Calculated properties

* PdC₁₀N₂H₁₀Cl₂ (P1̄): r2SCAN+rVV10 EFG tensor eigenvalue Vzz for N -3.93 ×10²¹ V/m², EFG asymmetry (N) 0.09, magnitude of CQ(N) 1.94 MHz, N NQR frequency ν_NQR (highest line) 1.50 MHz, EFG tensor eigenvalue Vzz for Cl 18.4 ×10²¹ V/m², EFG asymmetry (Cl) 0.15
* Y5Te6 (C2/m): r2SCAN+rVV10 first-neighbor distance r(Y–Te) 3.04 Å
* MgHfZrAg (P4mm): r²SCAN volume 21.0 Å³/atom
* YMgCo (Cmcm): r²SCAN mean Co spin moment together with the spin it induces in its surroundings 0.84 μ_B
* HgGa₄Sb₄Te (R3m): r2SCAN+rVV10 m*_DOS (electrons) 0.021 m₀, effective density of states at the conduction band edge at 300 K 7.9e+16 cm^-3, energy difference between the first and second conduction bands 0.24 eV, mh* 0.31 m₀, m*_DOS,h 0.76 m₀, hole effective density of states (Nv) at 300 K 1.6e+19 cm^-3
* MnPt9In2 (P4/mmm): r²SCAN per-atom electron population of the occupied In(5p) states 2.1, occupied In 5p band centre relative to EF -4.76 eV
* Ca3AgIn (Cmcm): r²SCAN orbital-resolved DOS at EF for Ca 3d (eV⁻¹ per Ca atom) 0.54, orbital-resolved DOS at EF for Ag 4d (eV⁻¹ per Ag atom) 0.059, orbital-resolved DOS at EF for In 5s (eV⁻¹ per In atom) 0.019, orbital-resolved DOS at EF for In 5p (eV⁻¹ per In atom) 0.87
* Rb6CaCl8 (R-3): r2SCAN + spin-orbit coupling valence-band spin splitting 0.00 meV, spin-splitting coefficient αVB 0.00 eV Å, conduction band spin-splitting energy 0.00 meV, spin-splitting strength α in the conduction band 0.00 eV Å
* Cr₂SnV₃(PO₄)₆ (P1): r2SCAN+U total magnetic moment per atom 0.25 μB/atom
* Na₂TlNp₃Te₆ (C2/m): r2SCAN+rVV10 first-neighbor distance r(Np–Te) 3.14 Å, first-neighbor distance r(Na–Te) 3.28 Å, first-neighbor distance r(Tl–Te) 3.35 Å
* AgUO₂(AsO₄) (P1̄): r²SCAN volume 16.3 Å³/atom
* ordered In₀.₅Al₀.₅S (C2/m): r2SCAN+rVV10 Bader volume averaged over In sites 29.9 Å3, Bader volume averaged over Al sites 5.0 Å3, Bader volume averaged over S sites 32.4 Å3
* marcasite-type OsSb₂: r²SCAN energy above the hull (EAH) 0.0 meV per atom, cohesive energy (E_coh) 4.46 eV atom⁻¹, mass per unit volume 11.07 g/cm^3, formation energy with SOC -0.047 eV atom⁻¹ [observed: density = 11.291 g/cm³ (loellingite), formation enthalpy = -22.2 kJ/mol (powder, high-temperature direct synthesis calorimetry)]
* K₅RhO₄F₂ (Amm2): r²SCAN me* along c 6.8 m₀, electron mass parallel to the b-axis 13 m₀, me* along a 16 m₀
* Zr2GaN (P63/mmc): r²SCAN volume 16.1 Å³/atom
* CePaTe4 (Imm2): r2SCAN+rVV10 first-neighbor distance r(Pa–Te) 3.08 Å, closest Te–Te contact distance 3.08 Å, first-neighbor distance r(Ce–Te) 3.17 Å